| crystal | space group | system | theory | remark | result | experimental value |
|---|---|---|---|---|---|---|
| (11-20)-oriented CuInTe2 surface | P3m1 | 4.4 Å slab | hybrid DFT (HSE06) | - | ionisation energy 5.50 eV | - |
| Sc2Al | P63/mmc | - | DFT (r2SCAN) | - | formation energy from the elements -0.39 eV per atom | - |
| skutterudite CoSb3 | - | neutral Co vacancy (V(Co)), 32-site supercell, μ_Co at the Co-rich limit | PET-OMat-S (machine-learned potential) | - | defect formation enthalpy ΔH_f 2.12 eV | - |
| (110)-oriented ZnTe surface | F-43m | 10.7 Å slab | hybrid DFT (HSE06) | - | calculated direct gap E_g,dir 2.615 eV | bulk ZnTe (cubic, F-43m): band gap = 2.25 eV (300 K) |
| Li2CSe3 | P63/mcm | B incorporated on the C sublattice (B(C)), 16.7% B-doped | DFT (PBE) | doubtful | near-Fermi-level density of states (DOS, window half-width ≈ 0.4 eV) 0.212 states/eV per atom | - |
| (010)-oriented GeSn2N4 surface | P21/m | 8.3 Å slab | r²SCAN+D3(BJ) | doubtful: it includes the strain energy of another functional's geometry | γ_surf 1.95 J/m2 | - |
| beta-Si3N4 | P63/m | neutral N interstitial (N(i)), 28-site supercell | PBE0@PBE | doubtful | calculated max. energy gap near E_F 2.977 eV | undoped Si3N4 (amorphous): band gap = 5.0 eV (stoichiometric) |
| TaW3S8 | Cm | sheet, 1 layer | PBE+D3(BJ) | - | energy of cleavage 0.59 J/m2 | - |
| ScGeBiTe4 | R3m | - | rev-vdW-DF2 | - | directionally averaged hole effective mass (harmonic mean) 0.244 m_e | - |
| SnSi3C2Ge2 | P3m1 | neutral Ge vacancy (site 1 of 2), 32-atom cell | DFT (PBEsol) | - | mean outward relaxation of the nearest neighbours around the defect -0.508 Å; largest atomic shift in the host crystal 0.593 Å | - |
| WMoO4 | Cm | sheet, 2 monolayers | PBE+D3(BJ) | - | CBM effective mass 0.43 m_e | - |
| InAlPAs | P3m1 | - | PBE0 | - | calculated max. energy gap near E_F 2.296 eV; calculated gap between the highest occupied and lowest unoccupied levels 2.296 eV | - |
| Cu2ScAlO4 | P-3m1 | - | DFT (PBEsol) | - | calculated max. energy gap near E_F 1.850 eV; calculated gap between the highest occupied and lowest unoccupied levels 1.850 eV | - |
| CdZnSn2O6 | R3 | Al incorporated on the Zn sublattice (Al(Zn)), on 1 of 4 sublattice sites | MACE-MPA-0 (machine-learned potential) | - | ΔE_sub -3.04 eV | - |
| MoWO6 | Amm2 | - | DFT (PBEsol) | doubtful: the cell and its end members may not have kept one structure | mixing energy relative to WO3 and MoO3 in the Cmcm structure 1.836 meV per atom | - |
| (010)-oriented GaAl3N4 surface | Cm | 6.3 Å slab | HSE06@PBE | - | calculated direct gap E_g,dir 3.834 eV | Al0.75Ga0.25N (alloy, wurtzite, P63mc): band gap = 5.25 eV (film, 300 K, deep-UV photoluminescence) |